GeIn3SbS7 [P3m1] by rVV10 -> crystallographic density Dx 4.555 g/cc, average nearest-neighbour interatomic distance 2.655 Å, lattice parameter a 3.898 Å, lattice constant c 21.14 Å, mean distance between the indium site and the 6 closest atoms 2.725 Å
PbCd4S4Se [I-4m2], +3% biaxial strain in the (100) plane, other dimensions held by PBE+D3 -> effective mass of electrons 0.19 m_0
cubic potassium hexabromostannate [Fm-3m], +1.6% biaxial strain in the (001) plane, other dimensions held by SevenNet-0 (machine-learned potential) -> energy difference ΔE with respect to the unstrained lattice 1.177 meV/atom, mean in-plane normal stress in the tension-positive convention 0.317 GPa
perovskite TaSrNO2 [I4/mcm] by DFT-PBEsol -> lattice parameter a 5.595 Å, lattice constant c 8.201 Å, crystallographic density Dx 8.139 g/cc, average nearest-neighbour interatomic distance 2.138 Å, distance from tantalum to the closest atom in its first coordination shell 2.019 Å, first-shell Ta bond distance (max.) 2.050 Å [lab value: a = 5.703 Å (tetragonal perovskite, powder, X-ray Rietveld refinement)]
SnSi3O8 [C2] by DFT-r2SCAN (remark: doubtful) -> direction-averaged hole mass mh (harmonic mean) 4.667 m_0
hexagonal cadmium telluride by rSCAN -> calculated energy gap 1.14 eV [lab value: CdTe (wurtzite, P63mc): band gap 1.53 eV (nanostructure, micro-photoluminescence)]
ordered Sc0.75Ga0.25N [R-3m] by DFT-PBE -> direction-averaged hole mass mh (harmonic mean) 0.665 m_0, GH 112.7 GPa, Young's modulus (Voigt–Reuss–Hill average) 284.5 GPa, elastic modulus C11 393.1 GPa, elastic modulus C12 119.9 GPa
ordered Mg0.5Cd0.5S [P3m1], -1% uniaxial strain along [11-20] by DFT-PBEsol -> average strain perpendicular to the loading direction 0.360 %
ordered Hg0.5Zn0.5Se0.5Te0.5 [R3m], +2% uniaxial strain along [11-20], other dimensions held by PET-OMAD-S+D3(BJ) (machine-learned potential) (remark: without LO-TO splitting) -> highest phonon wavenumber at q = 0 (without LO–TO splitting) 212 cm-1
ordered Ge0.5Si0.5O2 [P2_1/c], +0.75% uniaxial strain along [001] by rigid-ion Morse (force field) -> energy difference ΔE with respect to the unstrained lattice 0.528 meV/atom, tension-positive uniaxial stress 2.646 GPa
Li2H6SeSO10 [P1], +1.6% biaxial strain in the (010) plane by MACE-MPA-0 (machine-learned potential) -> energy difference ΔE with respect to the unstrained lattice 0.816 meV/atom, mean in-plane normal stress in the tension-positive convention 0.725 GPa
Al3PAsSb [P3m1] by PET-OMat-S (machine-learned potential) (remark: without LO-TO splitting) -> highest phonon wavenumber at q = 0 (without LO–TO splitting) 408 cm-1
Ga2GeSiO7 [Cm] by DFT-PBE (remark: doubtful: it includes the strain energy of another functional's geometry) -> formation energy from the elements -1.92 eV atom⁻¹
MgCaCl4 [C2/m], C2/m order with 50% unlike pairs by DFT-HSE06 (remark: doubtful: it includes the strain energy of another functional's geometry) -> energy difference ΔE with respect to the P-3m1 ordered configuration -12.61 meV/atom
NbYPb2O6 [Fm-3m] by DFT (LDA) (remark: without LO-TO splitting) -> highest phonon wavenumber at q = 0 (without LO–TO splitting) 862 cm-1
AgNaCl2 [R-3m] by DFT-PBE (remark: without LO-TO splitting) -> highest phonon wavenumber at q = 0 (without LO–TO splitting) 175 cm-1
Ba2ZrPbO6 [P4/mmm], -1.5% biaxial strain in the (001) plane by DFT-PBEsol -> calculated direct band gap 0.572 eV
GeBi3SbTe7 [P3m1] by GLLB-SC -> calculated direct band gap 0.911 eV
Ga5AlAs6 [Pm] by PET-OMat-S (machine-learned potential) (remark: without LO-TO splitting) -> highest phonon wavenumber at q = 0 (without LO–TO splitting) 349 cm-1
PbO (lead monoxide), two-dimensional (2D) nanosheet, +3% uniaxial strain in its plane, at right angles to a shortest lattice vector, other dimensions held by DFT-PBE -> ionisation energy 4.44 eV
CuNiIrRu [Pmm2], -0.5% uniaxial strain along [100] by PET-OMat-S (machine-learned potential) -> volume 12.9 Å3/atom
MnTaC [I-4m2] by PET-OMat-S (machine-learned potential) (remark: not the ground state) -> wavenumber of the lowest-lying optical phonon at the Brillouin zone centre (negative if imaginary) 131.9 cm-1
ZnGeO2 [P4/nmm] by rVV10 -> wavenumber of the lowest-lying optical phonon at the Brillouin zone centre (negative if imaginary) -131.8 cm-1
Ag7LiO4 [C2/m], +3% biaxial strain in the (100) plane by SevenNet-l3i5+D3(BJ) (machine-learned potential) (remark: doubtful: it relaxed to a cell whose proportions differ from the given one's by over 8%) -> volume 17.3 Å3/atom